First-principles data

PBEsol run on HfGeO4 (P21/m) finished: volume per atom = 11.0 Å3/atom; vs lab value: HfGeO4 (I41/a): volume 10.34 Å³/atom (diffraction)
PBE run on rocksalt ScN (Fm-3m, cubic) finished: volume per atom = 11.5 Å3/atom; vs lab value: volume 10.94 Å³/atom (diffraction)